tetragonal Cs2HfBrI5 in #107, Te(Br) defect, substitution level 1/4 by r2SCAN => length of lattice vector a 8.342 Å, c lattice constant 11.57 Å, average distance from the dopant site to its nearest neighbor 2.799 Å, relative change in mean atomic volume 0.488 %
orthorhombic scandium indium aluminum nitride Sc4In3AlN8 in #25 by r2SCAN => length of lattice vector a 3.189 Å, lattice parameter b 6.407 Å, c lattice constant 9.005 Å
orthorhombic copper germanide Cu7Ge in #71 by r2SCAN => length of lattice vector a 5.117 Å, lattice parameter b 5.115 Å, c lattice constant 7.254 Å, mass per unit volume 9.051 g cm⁻³, mean nearest-neighbour distance 2.558 Å, average distance between Ge and its 12 nearest neighbours 2.560 Å
tetragonal intermetallic Zr5Ni4Al in #83, Sc(Zr) defect (4-fold site), substitution level 1/15 by r2SCAN => length of lattice vector a 7.176 Å, c lattice constant 3.304 Å, average distance from the dopant site to its 4 nearest neighbors 2.792 Å, relative change in mean atomic volume 0.047 %
spinel MgV2O4 in Fd-3m, Hf substituting for Mg, 1 in 4 by r2SCAN (remark: not the ground state) => length of lattice vector a 8.491 Å, average distance from the dopant site to its 4 nearest neighbors 1.960 Å, relative change in mean atomic volume 3.348 %
tetragonal ordered Zr0.5Ti0.5Fe in #123, substitutional vanadium on the Ti site, substitution level 1/8 by r2SCAN => length of lattice vector a 3.037 Å, c lattice constant 6.117 Å, average distance from the dopant site to its 8 nearest neighbors 2.541 Å, relative change in mean atomic volume -0.675 %
stannite Cu2HgSnTe4, Se(Hg) defect, substitution level 1/4 by r2SCAN => length of lattice vector a 6.305 Å, c lattice constant 12.27 Å, average distance from the dopant site to its 4 nearest neighbors 2.996 Å
hexagonal intermetallic Sc3PdGa5 in #189 by r2SCAN => length of lattice vector a 6.622 Å, c lattice constant 4.113 Å
tetragonal MnHgC4N4Se4 in #82 by PBEsol => length of lattice vector a 11.33 Å, c lattice constant 4.860 Å [measured: a = 11.454 Å (X-ray diffraction)]
Sr2Ir3AuGa4 in C222, Al substituting for Ga (site 1 of 3), 1 in 12 by r2SCAN => length of lattice vector a 6.045 Å, lattice parameter b 6.088 Å, c lattice constant 10.53 Å, average distance from the dopant site to its 4 nearest neighbors 2.518 Å, relative change in mean atomic volume -0.223 %
cubic potassium lanthanum tantalum oxide KLaTa2O6 in #225, Sr(K) defect, substitution level 1/4 by r2SCAN => length of lattice vector a 8.052 Å, average distance from the dopant site to its 12 nearest neighbors 2.798 Å, relative change in mean atomic volume 0.415 %
Bi3SbS6 in Cmc21 by HSE06 => length of lattice vector a 10.97 Å, lattice parameter b 14.19 Å, c lattice constant 6.983 Å, mass per unit volume 5.752 g cm⁻³, mean nearest-neighbour distance 2.588 Å, smallest interatomic separation 2.456 Å
triclinic intermetallic LaPdAuSn2 in #2 by r2SCAN => length of lattice vector a 4.663 Å, lattice parameter b 4.683 Å, c lattice constant 10.74 Å
monoclinic KTeOF3 in #4, In(Te) defect, 25% In substitution by PBEsol => length of lattice vector a 5.802 Å, average distance from the dopant site to its 4 nearest neighbors 2.052 Å
Ca2RuAg3O6 in C2/m by r2SCAN (remark: not the ground state) => length of lattice vector a 5.741 Å, lattice parameter b 9.998 Å, c lattice constant 6.537 Å
rhombohedral intermetallic BaSrZnAl in #160 by r2SCAN => length of lattice vector a 4.516 Å, c lattice constant 26.18 Å
cubic strontium copper oxide SrCu3O4 in #223, In(Cu) defect, substitution level 1/12 by r2SCAN => length of lattice vector a 5.714 Å, average distance from the dopant site to its 4 nearest neighbors 2.147 Å, relative change in mean atomic volume 2.678 %
trigonal Cs2CoS2F in #164, Tl(Cs) defect, substitution level 1/8 by r2SCAN => length of lattice vector a 3.640 Å, c lattice constant 11.59 Å, average distance from the dopant site to its 3 nearest neighbors 2.810 Å, relative change in mean atomic volume 0.245 %
monoclinic intermetallic Sc6Pd5In in #12 by r2SCAN => length of lattice vector a 8.192 Å, lattice parameter b 14.12 Å, c lattice constant 4.715 Å
triclinic In3Ga5Se4S4 in #1 by r2SCAN+D3(BJ) => length of lattice vector a 3.771 Å, lattice parameter b 6.555 Å, c lattice constant 16.53 Å
Y3Rh2PdIn3 in P-62m by r2SCAN => length of lattice vector a 7.531 Å, c lattice constant 3.914 Å, mass per unit volume 7.977 g cm⁻³, mean nearest-neighbour distance 2.856 Å, smallest interatomic separation 2.757 Å
rhombohedral Mg2Zn2S3Se in #160, Cu(Zn) defect (next to 4 S), substitution level 1/8 by r2SCAN => length of lattice vector a 3.948 Å, c lattice constant 38.68 Å, average distance from the dopant site to its 4 nearest neighbors 2.335 Å, relative change in mean atomic volume -0.548 %
orthorhombic CdZn3STe3 in #25 by r2SCAN => length of lattice vector a 4.265 Å, lattice parameter b 8.647 Å, c lattice constant 5.976 Å
orthorhombic intermetallic Fe4Co3Ni in #47 by r2SCAN => length of lattice vector a 2.873 Å, lattice parameter b 3.981 Å, c lattice constant 7.980 Å, mass per unit volume 8.350 g cm⁻³, mean nearest-neighbour distance 2.446 Å, average distance between Ni and its 14 nearest neighbours 2.619 Å
tetragonal intermetallic Zr5VRu4 in #123 by r2SCAN (remark: not the ground state; doubtful) => length of lattice vector a 3.251 Å, c lattice constant 16.54 Å, mass per unit volume 8.656 g cm⁻³, mean nearest-neighbour distance 2.821 Å, smallest interatomic separation 2.802 Å
monoclinic Hg3SSe2 in #9, Zn(Hg) defect (site 3 of 3), substitution level 1/18 by r2SCAN => length of lattice vector a 7.425 Å, lattice parameter b 12.87 Å, c lattice constant 7.432 Å, average distance from the dopant site to its 4 nearest neighbors 2.448 Å, relative change in mean atomic volume -1.486 %
tetragonal magnesium acetylide (MgC2) in #136, Te(Mg) defect, 6.25% Te substitution by r2SCAN => length of lattice vector a 3.982 Å, c lattice constant 4.920 Å, average distance from the dopant site to its 2 nearest neighbors 2.298 Å, relative change in mean atomic volume 2.536 %
rhombohedral hafnium niobium vanadium carbide Hf2Nb2VC5 in #166 by r2SCAN => length of lattice vector a 3.186 Å, c lattice constant 38.43 Å
tetragonal TlCdF2Cl in #99, Br(Cl) defect, 25% Br substitution by r2SCAN+rVV10 => length of lattice vector a 4.416 Å, c lattice constant 5.408 Å, average distance from the dopant site to its nearest neighbor 2.637 Å, relative change in mean atomic volume 1.946 %
2H-ScCuO2 in #194 by r2SCAN => length of lattice vector a 3.216 Å, c lattice constant 11.35 Å [measured: a = 3.215, c = 11.386 Å (290 K, diffraction)]
Ga5Al3N8 in Pm by HSE06 => length of lattice vector a 5.105 Å, lattice parameter b 3.154 Å, c lattice constant 10.92 Å, angle between the a and c axes of the conventional cell 90.00 °
tetragonal yttrium manganese aluminum carbide YMn2Al2C in #123, Ge(C) defect, substitution level 1/4 by r2SCAN => length of lattice vector a 4.187 Å, c lattice constant 5.533 Å, average distance from the dopant site to its 4 nearest neighbors 2.358 Å, relative change in mean atomic volume 12.99 %